First-principles data

According to PBEsol+D3(BJ), SbSe2 [C2/m, No. 12] (+2% biaxial strain in the (001) plane) has an atomic volume of 24.8 Å3/atom.

At the r2SCAN0 level, Al2Cu4In2S6SeTe [P1, No. 1] (at 1 GPa) shows a theoretical energy band gap of 2.82 eV.

According to PET-OMat-S (machine-learned potential), GaInN7Sc5 [R3m, No. 160] has an atomic volume of 11.5 Å3/atom.

According to WC, CdN4SrTi2 [P4mm, No. 99] (remark: doubtful: the gap is so narrow that the bands may be inverted) has a me* of 0.38 m0.

According to r2SCAN+rVV10, AuTlI4 [C2/m] has a theoretical energy band gap of 0.45 eV.

According to r2SCAN meta-GGA, LiCuZnHfS4 [P222] (+2% uniaxial strain along [010], other dimensions held) has a me* of 0.53 m0.

According to r2SCAN+rVV10, Pd8Ta [I4/mmm, No. 139] has an E_f of -0.34 eV atom⁻¹.

According to HSE06 hybrid DFT, BaHfS4Sr [Cmmm, No. 65] (remark: doubtful) has a mh* (harmonic average over directions) of 0.813 m0.

According to HSE12s, Co3Si [Pm-3m, No. 221] (spins ferromagnetic) has a magnetic moment per atom of 1.23 μ_B/atom.

At the PET-OMAD-S (machine-learned potential) level, AlAu2Ca [P6_3/mmc, No. 194] shows a Hill shear modulus of 32.32 GPa, a VRH Young's modulus of 84.24 GPa, an elastic modulus C11 of 135.3 GPa, an elastic modulus C12 of 76.34 GPa, an elastic modulus C13 of 44.35 GPa and an elastic modulus C33 of 80.39 GPa.

Measurements on Fe2P (P-62m) find a volume of 11.42 Å³/atom (85 K, diffraction). At the SCAN+rVV10 level, Fe2P [I4/mcm] shows an atomic volume of 10.8 Å3/atom.

At the N12 level, LuNi7O12 [Im-3, No. 204] (remark: doubtful) shows an E_f of -1.03 eV atom⁻¹.